DFT results

1. CdPbPAs (I212121): DFT (PBEsol) B_0 52 GPa
2. BeO (P42/mnm), +4.5% uniaxial strain along [100]: r2SCAN meta-GGA volume per atom 7.3 Å³/atom; vs experiment: unstrained BeO (P42/mnm): volume 6.97 Å³/atom (diffraction)
3. BiSb5As3Se3 (Cm): DFT (PBEsol) mixing enthalpy with respect to R-3m Bi2AsSe and R-3m Sb2AsSe 2.737 meV per atom
4. Cu2InGa (P4/mmm), same cell size and shape as Ir2InGa: r2SCAN meta-GGA average nearest-neighbor distance ⟨d_NN⟩ 2.654 Å, average nearest-neighbor distance at the 13-coordinate Cu site 2.826 Å
5. Al3InP2Sb2 (Cm): r2SCAN+SOC (remark: doubtful) m_h* (harmonic average over directions) 0.234 mₑ
6. RbScZnBr6 (P312): MACE-MPA-0 (machine-learned potential) formation energy from the elements -1.61 eV/atom
7. K2NaTlI4 (P2/m): HSE06 hybrid DFT calculated VBM–CBM gap 4.13 eV
8. Mg8SnGe3 (Pm-3m): PET-OMAD-S (machine-learned potential) formation energy from the elements -0.26 eV/atom
9. BaTaBiO6 (P312): r2SCAN meta-GGA ρ_calc 6.915 g/cm^3, average nearest-neighbor distance ⟨d_NN⟩ 2.093 Å, cell length a 5.515 Å, cell length c 5.681 Å, average nearest-neighbor distance at the 6-coordinate Ta site 1.999 Å
10. Nb2Ni4Al3Ge3 (I4/mmm), at 20 gigapascals: r2SCAN meta-GGA volume change -9.224 %
11. MnPt3O6 (Cmmm): PBEsol+SOC (remark: not the ground state) magnetic moment 0.49 μ_B/atom
12. Ir2TiAl4 (R-3m): PET-OMAD-S (machine-learned potential) softest optical mode frequency at q = 0 (negative if unstable) 85.83 1/cm